First-principles data

LDA (VWN) predicts that WMoO4 in P-6m2 (-1% biaxial strain in the (0001) plane) has a computed lowest direct bandgap of 1.332 eV.

DFT (PBE) gives AgCu3O2 in Cmce a computed lowest direct bandgap of 0.564 eV.

DFT (PBE) predicts that SnHfO4 in Cmmm has a computed lowest direct bandgap of 2.152 eV.

HSE06 hybrid DFT gives a freestanding sheet of ordered ZrS1.5Se0.5 a computed lowest direct bandgap of 1.906 eV.

B3LYP gives layered perovskite Sr2TiO4 (-0.75% (100) biaxial strain) a computed lowest direct bandgap of 3.971 eV.

DFT-LDA predicts that ordered Cd0.2Zn0.8Te in I-4m2 (+1% strain along the [001] axis, no transverse cell relaxation) has a computed lowest direct bandgap of 1.027 eV.

DFT (PBEsol) gives InGaS2 in R3m a computed lowest direct bandgap of 0.832 eV.

DFT (PBE) gives BaSrTiSnO6 in F-43m a computed lowest direct bandgap of 3.176 eV.

HSEsol gives CaTiO3 in R-3 a computed lowest direct bandgap of 5.305 eV. Experiment gives CaTiO3 (orthorhombic perovskite, Pnma) a smallest direct gap of 3.5 eV (Gamma-Gamma, approximate).

HSE06@PBE gives LiBiHf2O6 in Fm-3m a computed lowest direct bandgap of 2.457 eV.

DFT-LDA gives a freestanding sheet of ordered WS1.5Se0.5 a computed lowest direct bandgap of 1.870 eV.

WC predicts that cubic LaAlO3 in Pm-3m (+1.5% uniaxial strain along [110]) has a computed lowest direct bandgap of 3.362 eV. Experiment gives unstrained LaAlO3 (perovskite, R-3c) a band gap of 5.6 eV.

HSE06 hybrid DFT gives GeBi2Te4 in R-3m (pressurized to 1.5 GPa) a computed lowest direct bandgap of 0.756 eV. Experiment gives GeBi2Te4 (R-3m) at ambient pressure a band gap of 0.2 eV (0 K).

HSE06 hybrid DFT predicts that Pb2ZrTiO6 in P4mm has a computed lowest direct bandgap of 3.447 eV.

DFT (PBEsol) predicts that GaAlO3 in Cm has a computed lowest direct bandgap of 3.260 eV. When GaAlO3 (alloy, R-3c) is measured, the band gap is 6.45 eV (film, XPS energy-loss onset).

r2SCAN meta-GGA gives Ga5AlP3As3 in Cm (uniaxial [100] strain of +2%) a computed lowest direct bandgap of 1.473 eV.

HSE06 hybrid DFT gives Ga2AlBN4 in Cm (at 6 GPa) a computed lowest direct bandgap of 2.999 eV.

DFT (PBEsol) predicts that Ga2SeS in Pmn21 has a computed lowest direct bandgap of 1.869 eV.

LAK predicts that Sn2O3 in P21/c has a computed lowest direct bandgap of 1.921 eV.

PBE0@PBE predicts that BeY3PS4 in P-43m (-1.5% (001) biaxial strain) has a computed lowest direct bandgap of 3.213 eV.

PW91 predicts that Cd3STe2 in I-4m2 has a computed lowest direct bandgap of 0.455 eV.

HSEsol predicts that rutile SnO2 has a computed lowest direct bandgap of 2.632 eV. Experiment gives it a band gap of 3.47 eV (298 K).

GW (G₀W₀@LDA) gives BaAlSiH in P3m1 (-2.4% (0001) biaxial strain, out-of-plane dimension fixed) a computed lowest direct bandgap of 1.726 eV.

HSEsol gives GeHfO4 in P63mc a computed lowest direct bandgap of 6.276 eV.

HSE06 hybrid DFT gives LaSc3O6 in P3m1 a computed lowest direct bandgap of 5.227 eV.

HSE06@PBE gives ordered GeS0.125Se0.875 in Pm (+2.4% (001) biaxial strain, out-of-plane dimension fixed) a computed lowest direct bandgap of 1.598 eV.

WC predicts that Pb5S2Se2Te in I-4m2 has a computed lowest direct bandgap of 0.407 eV.

DFT (PBEsol) predicts that HfSiC2 in R3m (+3% (0001) biaxial strain, out-of-plane dimension fixed) has a computed lowest direct bandgap of 1.026 eV.

HSEsol gives In4TeSe2S in P3m1 a computed lowest direct bandgap of 0.833 eV.

HSE06 hybrid DFT gives ScGaO3 in R32 (cell parameters taken from ScAlO3) a computed lowest direct bandgap of 5.966 eV.

HSE06@PBE predicts that LaBiAl2O6 in R32 (+1% (0001) biaxial strain) has a computed lowest direct bandgap of 3.943 eV.

rSCAN gives anatase TiO2 in I41/amd a computed lowest direct bandgap of 3.018 eV. In the lab, it shows a smallest direct gap of 3.98 eV (anatase, experiment quoted from earlier work).